Simulation summary

With r2SCAN+rVV10, we obtain for bcc Tl (treated as non-magnetic) a mean atomic volume of 29.0 Å^3/atom. As measured, Tl (Im-3m) has a volume of 29.25 Å³/atom (diffraction).
Calculations on orthorhombic TbRuCu [Imma] with r²SCAN yield a mean atomic volume of 16.9 Å^3/atom.
With r²SCAN, we obtain for monoclinic Sn2O3 [P21/c] a mean atomic volume of 15.4 Å^3/atom.
With r²SCAN, we obtain for HgCd2Te3 [P3m1] a mean atomic volume of 35.3 Å^3/atom.
With r2SCAN+rVV10, we obtain for monoclinic Cu16Hg7OsSi8Te24S8 [Cm] a mean atomic volume of 24.9 Å^3/atom.
With HSEsol, we obtain for tetragonal ordered AlSb0.5P0.5 [I-42d] a mean atomic volume of 24.1 Å^3/atom.
Calculations on monoclinic Sr3RhZn3 [C2/m] with r²SCAN yield a mean atomic volume of 27.1 Å^3/atom.
Calculations on tetragonal NaBaMn4As4 [P4/mmm] with r²SCAN yield a mean atomic volume of 21.6 Å^3/atom.
With r²SCAN, we obtain for Zr3In [Pm-3m] a mean atomic volume of 22.3 Å^3/atom. In experiments on Zr3In (Pm-3m), the volume is 22.18 Å³/atom (diffraction).
Calculations on Hf2Ti3Sn5O15 [Pmm2] with r²SCAN yield a mean atomic volume of 13.5 Å^3/atom.
With r2SCANh, we obtain for tetragonal AgZn2BO4 [I-42m] a mean atomic volume of 10.3 Å^3/atom.
Calculations on orthorhombic SrPbO3 with HSE06 yield a mean atomic volume of 14.6 Å^3/atom. As measured, it has a volume of 14.54 Å³/atom (diffraction).